First-principles data

In the lab, unstrained Fe0.6Ni0.4 (alloy, Fm-3m) shows a saturation moment per atom of 1.82 μB. According to PW91, Fe3Ni2 in C2/m (-2.25% uniaxial strain along [001]) has a magnetization M of 1.68 Bohr magnetons per atom.
Experiment gives HoAgS2 (P21) a volume of 21.78 Å³/atom (diffraction). According to MACE-MPA-0 (machine-learned potential), HoAgS2 in I41/amd has a mean atomic volume of 22.1 A^3/atom.
At the PET-OMAD-S (machine-learned potential) level, AsPSiZn in I212121 shows a mean atomic volume of 20.0 A^3/atom.
At the PET-MAD-S 1.6 (machine-learned potential) level, YInAlN3 in Imm2 shows a mean atomic volume of 11.9 A^3/atom.